First-principles data

Formula, Space group, Case, Theory, Remark, Result, expt.
NaF(100)/CaMoO4(001) stack, -, -, r2SCAN+rVV10 with HSE06 band edges, -, valence band step from CaMoO4 to NaF -1.46 eV; conduction band step from CaMoO4 to NaF 2.56 eV, -
thortveitite-type indium digermanate, C2/m, -, r²SCAN, -, density 5.66 g/cm³; energy relative to competing phases -5 meV/atom; E_coh 4.79 eV/atom, -
"CsF(110)/CsS(101) stack, lattice match 2", -, -, r2SCAN+rVV10 with HSE06 band edges, -, valence band step from CsS to CsF -3.11 eV; conduction band step from CsS to CsF 1.54 eV, -
Ho(0001)/MgO(100) interface, -, -, r2SCAN+rVV10, this method failed a lab check: work of separation, interfacial work of separation 1.01 J m⁻², -
Mn2FeB2, I-4m2, -, r²SCAN, -, magnetic moment 1.4 μB/atom, -
Ca(BF4)2, I41/acd, -, r²SCAN, -, average volume per atom 14 Å³/atom, Ca(BF4)2 (Pbca): volume 12.56 Å³/atom (diffraction)
"LiCl(100)/Ag2ZnSnS4(001) interface, lattice match 2", -, -, r2SCAN+rVV10, -, interfacial work of separation 0.281 J m⁻²; shortest film–substrate distance 2.84 Å; potential step due to the interface dipole -0.658 eV, -
AlAs0.625P0.375/ZnSe0.9375Te0.0625 heterojunction on a (110) Ge substrate, -, -, HSE06 with spin–orbit coupling, -, valence band step from ZnSe0.9375Te0.0625 to AlAs0.625P0.375 0.240 eV; calculated energy gap of AlAs0.625P0.375 1.99 eV; calculated energy gap of ZnSe0.9375Te0.0625 2.19 eV, -
AuCu3-type ThIn3, -, partner: Al(111), r2SCAN+rVV10, -, DFT (r2SCAN+rVV10) work of adhesion to the aluminum (111) surface 1.65 J m⁻²; wetting ratio with the aluminum (111) surface calculated using r2SCAN with the rVV10 van der Waals correction 0.75; r2SCAN+rVV10 interfacial energy with Al(111) 0.45 J m⁻², -
Fm-3m RbCl(100) on Fm-3m CaO(100), -, -, r2SCAN+rVV10, -, interfacial work of separation 0.269 J m⁻²; shortest film–substrate distance 3.08 Å; potential step due to the interface dipole -0.681 eV, -
GaP(110)/AlGaN2(100) [wurtzite (11-20)] stack, -, -, r2SCAN+rVV10 with HSE06 band edges, -, valence band step from AlGaN2 to GaP 1.57 eV; conduction band step from AlGaN2 to GaP -0.607 eV, -
Fm-3m CdF2(110) on I-42d CuBSe2(101), -, -, r2SCAN+rVV10 with HSE06 band edges, -, valence band step from CuBSe2 to CdF2 -4.35 eV; conduction band step from CuBSe2 to CdF2 -1.47 eV, -
TiSi2(001) [Fddd]/Ag2BaGeS4(110) interface, -, -, r2SCAN+rVV10, -, shortest film–substrate distance 2.47 Å; potential step due to the interface dipole -0.0942 eV, -
rhombohedral Ga2O3(0001)/SiO2(101) [P41212] stack, -, -, r2SCAN+rVV10 with HSE06 band edges, -, valence band step from SiO2 to Ga2O3 0.859 eV; conduction band step from SiO2 to Ga2O3 -2.06 eV, "the interface of Ga2O3 with SiO2 (amorphous): valence band offset 1 eV (Ga2O3's edge is the higher, film, PECVD SiO2); the interface of SiO2 with Ga2O3 (β): conduction band offset 3.63 eV (SiO2's edge is the higher, SiO2 by plasma-enhanced ALD, XPS)"
ZrB12(100) contact on tetragonal ZrO2(001), -, -, r2SCAN+rVV10 with HSE06 band edges, this method failed a lab check: a barrier's change between two metals on one substrate, barrier height ΦBn 1.69 eV; barrier height ΦBp 4.00 eV, -
Fm-3m ScSe(100) on Fm-3m LiBr(100), -, -, r2SCAN+rVV10 with HSE06 band edges, this method failed a lab check: a barrier's change between two metals on one substrate, barrier height ΦBn 1.64 eV; barrier height ΦBp 4.50 eV, -
Zn0.75Mg0.25Se/AlP heterojunction on a (110) GaAs0.6875P0.3125 substrate, -, -, HSE06 with spin–orbit coupling, -, valence band step from AlP to Zn0.75Mg0.25Se -0.214 eV; calculated energy gap of Zn0.75Mg0.25Se 2.54 eV; calculated energy gap of AlP 2.12 eV, -
TiAl(110)/MgSb2O6(100) interface, -, -, r2SCAN+rVV10, -, shortest film–substrate distance 1.82 Å; potential step due to the interface dipole -2.03 eV, -
HoTl(110)/AlN(11-20) interface, -, -, r2SCAN+rVV10, this method failed a lab check: work of separation, interfacial work of separation 1.68 J m⁻², -
KTaO3(100)/SrTiO3(100) stack, -, -, r2SCAN+rVV10 with HSE06 band edges, -, valence band step from SrTiO3 to KTaO3 -0.780 eV; conduction band step from SrTiO3 to KTaO3 -0.686 eV, -
Pm-3m KMgF3(110) on C2/m Ga2O3(100), -, -, r2SCAN+rVV10 with HSE06 band edges, -, valence band step from Ga2O3 to KMgF3 -3.50 eV; conduction band step from Ga2O3 to KMgF3 2.13 eV, -
Ba3Ir on an Al2O3 substrate, -, -, r²SCAN, a learned potential made the glass, vacuum work function of the electrode cleaved from the insulator 2.29 eV, -
CdSe(0001)–TiSi2 interface, -, -, r2SCAN with HSE06 band edges, this method failed a lab check: a barrier's change between two contacts on one III–V crystal; this method failed a lab check: a barrier's change between two nitrides or other such compounds on Si or Ge, barrier height ΦBn -0.182 eV; barrier height ΦBp 1.60 eV, -
ZnGeO3(0001)/In2Ge2O7(010) stack, -, -, r2SCAN+rVV10 with HSE06 band edges, -, valence band step from In2Ge2O7 to ZnGeO3 -0.165 eV; conduction band step from In2Ge2O7 to ZnGeO3 0.420 eV, -
1L-WSe2 supported on NiSi2(111), -, -, r2SCAN+rVV10 with HSE06 band edges, "this method failed a lab check: a barrier's change between two contacts, against spectra", barrier height ΦBn 0.938 eV; barrier height ΦBp 0.811 eV, -
Be3ZnGe4As8, P-4, -, r²SCAN, -, average volume per atom 20 Å³/atom, -
"P42/mnm TiO2(100) on P42/mnm SnO2(110), fit 2", -, -, r2SCAN+rVV10 with HSE06 band edges, -, valence band step from SnO2 to TiO2 0.706 eV; conduction band step from SnO2 to TiO2 1.23 eV, -
CuAu3(100)/SrO(100) interface, -, -, r2SCAN+rVV10, this method failed a lab check: work of separation, interfacial work of separation 1.29 J m⁻², -
"Pt(110)/perovskite CaSnO3(100) interface, lattice match 2", -, -, r2SCAN+rVV10, this method failed a lab check: work of separation, interfacial work of separation 2.24 J m⁻², -
Ge(110)/OsSi(110) interface, -, -, r2SCAN+rVV10, -, interfacial work of separation 2.44 J m⁻²; shortest film–substrate distance 2.30 Å; potential step due to the interface dipole -0.698 eV, -
Si(111)–VGe2 interface, -, -, r2SCAN with HSE06 band edges, -, barrier height ΦBn 0.496 eV; barrier height ΦBp 0.623 eV, -
amorphous La0.6Zr0.4O1.24N0.31 on 4H-SiC, -, -, dielectric-dependent PBE0, a learned potential made the glass, calculated Eg of the dielectric 4.15 eV, -